compound  symmetry  functional  remark  result  measured
V3Ru  Cmcm  r²SCAN  metallic, and in good metals electrons carry most of the heat  κel at 300 K from the Wiedemann–Franz relation 69 W/m·K; Pugh's ductility index (B/G) 2.49; speed of sound (longitudinal) 6.78 km s⁻¹; vt 3.47 km s⁻¹; mean sound velocity vm 3.89 km s⁻¹; ΘD 490 K; theoretical minimum κL 1.4 W/m·K  -
NbMoGe4  C2/m, no. 12  r²SCAN  metallic, and in good metals electrons carry most of the heat  κel at 300 K from the Wiedemann–Franz relation 36 W/m·K; Pugh's ductility index (B/G) 1.25; speed of sound (longitudinal) 6.31 km s⁻¹; vt 3.93 km s⁻¹; mean sound velocity vm 4.33 km s⁻¹; ΘD 515 K; theoretical minimum κL 1.3 W/m·K  -
NbMnFe4  F-43m, no. 216  r²SCAN  metallic, and in good metals electrons carry most of the heat  electronic contribution to the thermal conductivity (WF law, PBEsol, 300 K) 35 W/m·K; Pugh's ductility index (B/G) 1.60; speed of sound (longitudinal) 6.14 km s⁻¹; vt 3.58 km s⁻¹; mean sound velocity vm 3.97 km s⁻¹; ΘD 501 K; theoretical minimum κL 1.3 W/m·K  -
Ba4RhAgZn2  P-6m2, no. 187  r2SCAN+rVV10  metallic, and in good metals electrons carry most of the heat  electronic thermal conductivity at 300 K from the Wiedemann–Franz law (r2SCAN) 12 W/m·K; Pugh's ductility index (B/G) 3.52; speed of sound (longitudinal) 2.28 km s⁻¹; vt 1.04 km s⁻¹; mean sound velocity vm 1.17 km s⁻¹; ΘD 104 K; theoretical minimum κL 0.22 W/m·K  -
HfZr5N4  C2/m, no. 12  r²SCAN  metallic, and in good metals electrons carry most of the heat  κel at 300 K from the Wiedemann–Franz relation 14 W/m·K; Pugh's ductility index (B/G) 2.01; speed of sound (longitudinal) 6.35 km s⁻¹; vt 3.47 km s⁻¹; mean sound velocity vm 3.87 km s⁻¹; ΘD 473 K; theoretical minimum κL 1.2 W/m·K  -
Sc6As5Se  C2/m, no. 12  r²SCAN  metallic, and in good metals electrons carry most of the heat  κel at 300 K from the Wiedemann–Franz relation 45 W/m·K; Pugh's ductility index (B/G) 1.44; speed of sound (longitudinal) 6.01 km s⁻¹; vt 3.61 km s⁻¹; mean sound velocity vm 3.99 km s⁻¹; ΘD 434 K; theoretical minimum κL 0.98 W/m·K  -
SrPtP  P-6m2, no. 187  r²SCAN  metallic, and in good metals electrons carry most of the heat  κel at 300 K from the Wiedemann–Franz relation 26 W/m·K; Pugh's ductility index (B/G) 2.28; speed of sound (longitudinal) 4.33 km s⁻¹; vt 2.28 km s⁻¹; mean sound velocity vm 2.55 km s⁻¹; ΘD 271 K; theoretical minimum κL 0.63 W/m·K  -
V3Mo2Rh  P4/mmm, no. 123  r²SCAN  metallic, and in good metals electrons carry most of the heat  κel at 300 K from the Wiedemann–Franz relation 22 W/m·K; Pugh's ductility index (B/G) 3.29; speed of sound (longitudinal) 6.18 km s⁻¹; vt 2.87 km s⁻¹; mean sound velocity vm 3.24 km s⁻¹; ΘD 399 K; theoretical minimum κL 1.1 W/m·K  -
TaNi2B2  I4/mmm, no. 139  r²SCAN  metallic, and in good metals electrons carry most of the heat  κel at 300 K from the Wiedemann–Franz relation 58 W/m·K; Pugh's ductility index (B/G) 1.62; speed of sound (longitudinal) 7.00 km s⁻¹; vt 4.08 km s⁻¹; mean sound velocity vm 4.52 km s⁻¹; ΘD 634 K; theoretical minimum κL 1.9 W/m·K  -
AuBi2  Pa-3, no. 205  r2SCAN+rVV10  metallic, and in good metals electrons carry most of the heat  electronic thermal conductivity at 300 K from the Wiedemann–Franz law (r2SCAN) 25 W/m·K; Pugh's ductility index (B/G) 3.80; speed of sound (longitudinal) 2.87 km s⁻¹; vt 1.26 km s⁻¹; mean sound velocity vm 1.43 km s⁻¹; ΘD 140 K; theoretical minimum κL 0.33 W/m·K  -
B2 LuZn  Pm-3m, no. 221  r²SCAN  metallic, and in good metals electrons carry most of the heat  κel at 300 K from the Wiedemann–Franz relation 37 W/m·K; Pugh's ductility index (B/G) 1.67; speed of sound (longitudinal) 3.75 km s⁻¹; vt 2.16 km s⁻¹; mean sound velocity vm 2.40 km s⁻¹; ΘD 261 K; theoretical minimum κL 0.60 W/m·K  -
Sc2PdAg  P4/mmm, no. 123  r²SCAN  metallic, and in good metals electrons carry most of the heat  κel at 300 K from the Wiedemann–Franz relation 43 W/m·K; Pugh's ductility index (B/G) 3.01; speed of sound (longitudinal) 4.71 km s⁻¹; vt 2.26 km s⁻¹; mean sound velocity vm 2.54 km s⁻¹; ΘD 284 K; theoretical minimum κL 0.72 W/m·K  -
RuSi  Immm, no. 71  r²SCAN  metallic, and in good metals electrons carry most of the heat  κel at 300 K from the Wiedemann–Franz relation 37 W/m·K; Pugh's ductility index (B/G) 2.09; speed of sound (longitudinal) 7.04 km s⁻¹; vt 3.80 km s⁻¹; mean sound velocity vm 4.24 km s⁻¹; ΘD 534 K; theoretical minimum κL 1.5 W/m·K  -
ScZrCu4Ga2  P-6m2, no. 187  r²SCAN  metallic, and in good metals electrons carry most of the heat  κel at 300 K from the Wiedemann–Franz relation 31 W/m·K; Pugh's ductility index (B/G) 2.00; speed of sound (longitudinal) 5.37 km s⁻¹; vt 2.94 km s⁻¹; mean sound velocity vm 3.28 km s⁻¹; ΘD 395 K; theoretical minimum κL 1.0 W/m·K  -
Ti2In2N  R-3m, no. 166  r²SCAN  metallic, and in good metals electrons carry most of the heat  κel at 300 K from the Wiedemann–Franz relation 21 W/m·K; Pugh's ductility index (B/G) 1.98; speed of sound (longitudinal) 5.28 km s⁻¹; vt 2.90 km s⁻¹; mean sound velocity vm 3.24 km s⁻¹; ΘD 379 K; theoretical minimum κL 0.95 W/m·K  -
Pd5AuIn2  I4/mmm  r²SCAN  metallic, and in good metals electrons carry most of the heat  κel at 300 K from the Wiedemann–Franz relation 81 W/m·K; Pugh's ductility index (B/G) 3.05; speed of sound (longitudinal) 4.32 km s⁻¹; vt 2.06 km s⁻¹; mean sound velocity vm 2.32 km s⁻¹; ΘD 272 K; theoretical minimum κL 0.73 W/m·K  -
La7Rh3  P63mc  r²SCAN  metallic, and in good metals electrons carry most of the heat  κel at 300 K from the Wiedemann–Franz relation 2.5 W/m·K; Pugh's ductility index (B/G) 3.66; speed of sound (longitudinal) 2.93 km s⁻¹; vt 1.31 km s⁻¹; mean sound velocity vm 1.48 km s⁻¹; ΘD 143 K; theoretical minimum κL 0.32 W/m·K  -
EuAu2Ge2  I4/mmm, no. 139  r²SCAN  metallic, and in good metals electrons carry most of the heat  electronic contribution to the thermal conductivity (WF law, PBEsol, 300 K) 29 W/m·K; Pugh's ductility index (B/G) 3.18; speed of sound (longitudinal) 3.28 km s⁻¹; vt 1.54 km s⁻¹; mean sound velocity vm 1.74 km s⁻¹; ΘD 188 K; theoretical minimum κL 0.47 W/m·K  -
MnP-type NiSi  -  r²SCAN  metallic, and in good metals electrons carry most of the heat  κel at 300 K from the Wiedemann–Franz relation 79 W/m·K; Pugh's ductility index (B/G) 1.97; speed of sound (longitudinal) 7.08 km s⁻¹; vt 3.90 km s⁻¹; mean sound velocity vm 4.34 km s⁻¹; ΘD 566 K; theoretical minimum κL 1.6 W/m·K  Debye temperature 497 K (single crystal, calorimetric, T^3 term of the low-temperature specific heat)
Sc4SiSe3  I4/mmm, no. 139  r²SCAN  metallic, and in good metals electrons carry most of the heat  electronic contribution to the thermal conductivity (WF law, PBEsol, 300 K) 33 W/m·K; Pugh's ductility index (B/G) 1.52; speed of sound (longitudinal) 5.94 km s⁻¹; vt 3.52 km s⁻¹; mean sound velocity vm 3.90 km s⁻¹; ΘD 424 K; theoretical minimum κL 0.97 W/m·K  -
LaRuIn5  P4/mmm, no. 123  r²SCAN  metallic, and in good metals electrons carry most of the heat  κel at 300 K from the Wiedemann–Franz relation 38 W/m·K; Pugh's ductility index (B/G) 1.70; speed of sound (longitudinal) 4.06 km s⁻¹; vt 2.33 km s⁻¹; mean sound velocity vm 2.59 km s⁻¹; ΘD 266 K; theoretical minimum κL 0.58 W/m·K  -
HfTaMo4  Cmmm  r²SCAN  metallic, and in good metals electrons carry most of the heat  κel at 300 K from the Wiedemann–Franz relation 120 W/m·K; Pugh's ductility index (B/G) 2.10; speed of sound (longitudinal) 5.44 km s⁻¹; vt 2.94 km s⁻¹; mean sound velocity vm 3.28 km s⁻¹; ΘD 381 K; theoretical minimum κL 0.96 W/m·K  -
NbCuSi2  P4/nmm  r²SCAN  metallic, and in good metals electrons carry most of the heat  κel at 300 K from the Wiedemann–Franz relation 27 W/m·K; Pugh's ductility index (B/G) 1.51; speed of sound (longitudinal) 7.19 km s⁻¹; vt 4.27 km s⁻¹; mean sound velocity vm 4.72 km s⁻¹; ΘD 584 K; theoretical minimum κL 1.5 W/m·K  -
Zr4TaN4  I4/m  r²SCAN  metallic, and in good metals electrons carry most of the heat  κel at 300 K from the Wiedemann–Franz relation 18 W/m·K; Pugh's ductility index (B/G) 1.71; speed of sound (longitudinal) 7.12 km s⁻¹; vt 4.08 km s⁻¹; mean sound velocity vm 4.53 km s⁻¹; ΘD 575 K; theoretical minimum κL 1.5 W/m·K  -
YHfZn2  P4/mmm, no. 123  r²SCAN  metallic, and in good metals electrons carry most of the heat  electronic contribution to the thermal conductivity (WF law, PBEsol, 300 K) 14 W/m·K; Pugh's ductility index (B/G) 1.98; speed of sound (longitudinal) 4.28 km s⁻¹; vt 2.35 km s⁻¹; mean sound velocity vm 2.62 km s⁻¹; ΘD 288 K; theoretical minimum κL 0.68 W/m·K  -
MgAgZn  Imma, no. 74  r²SCAN  metallic, and in good metals electrons carry most of the heat  κel at 300 K from the Wiedemann–Franz relation 87 W/m·K; Pugh's ductility index (B/G) 1.74; speed of sound (longitudinal) 4.80 km s⁻¹; vt 2.74 km s⁻¹; mean sound velocity vm 3.05 km s⁻¹; ΘD 350 K; theoretical minimum κL 0.85 W/m·K  -
Y2CoCuC  P4/mmm, no. 123  r²SCAN  metallic, and in good metals electrons carry most of the heat  κel at 300 K from the Wiedemann–Franz relation 44 W/m·K; Pugh's ductility index (B/G) 1.80; speed of sound (longitudinal) 5.57 km s⁻¹; vt 3.15 km s⁻¹; mean sound velocity vm 3.50 km s⁻¹; ΘD 401 K; theoretical minimum κL 0.98 W/m·K  -
Ti6Ga2C  P-62m, no. 189  r²SCAN  metallic, and in good metals electrons carry most of the heat  κel at 300 K from the Wiedemann–Franz relation 18 W/m·K; Pugh's ductility index (B/G) 1.44; speed of sound (longitudinal) 7.11 km s⁻¹; vt 4.27 km s⁻¹; mean sound velocity vm 4.72 km s⁻¹; ΘD 573 K; theoretical minimum κL 1.4 W/m·K  -
NdRhSi2  Cmcm, no. 63  r²SCAN  metallic, and in good metals electrons carry most of the heat  κel at 300 K from the Wiedemann–Franz relation 23 W/m·K; Pugh's ductility index (B/G) 2.50; speed of sound (longitudinal) 5.36 km s⁻¹; vt 2.74 km s⁻¹; mean sound velocity vm 3.07 km s⁻¹; ΘD 345 K; theoretical minimum κL 0.86 W/m·K  -
Y3MgRh3Zn2  Amm2, no. 38  r²SCAN  metallic, and in good metals electrons carry most of the heat  κel at 300 K from the Wiedemann–Franz relation 21 W/m·K; Pugh's ductility index (B/G) 2.83; speed of sound (longitudinal) 4.59 km s⁻¹; vt 2.25 km s⁻¹; mean sound velocity vm 2.53 km s⁻¹; ΘD 280 K; theoretical minimum κL 0.70 W/m·K  -
ZnMn2Te4  Fd-3m, no. 227  r2SCAN+rVV10  metallic, and in good metals electrons carry most of the heat  electronic contribution to the thermal conductivity (WF law, PBEsol, 300 K) 10 W/m·K; Pugh's ductility index (B/G) 3.43; speed of sound (longitudinal) 3.51 km s⁻¹; vt 1.61 km s⁻¹; mean sound velocity vm 1.82 km s⁻¹; ΘD 180 K; theoretical minimum κL 0.42 W/m·K  -
SrCuAl3  I4mm, no. 107  r²SCAN  metallic, and in good metals electrons carry most of the heat  electronic contribution to the thermal conductivity (WF law, PBEsol, 300 K) 68 W/m·K; Pugh's ductility index (B/G) 1.47; speed of sound (longitudinal) 5.81 km s⁻¹; vt 3.47 km s⁻¹; mean sound velocity vm 3.84 km s⁻¹; ΘD 420 K; theoretical minimum κL 0.96 W/m·K  -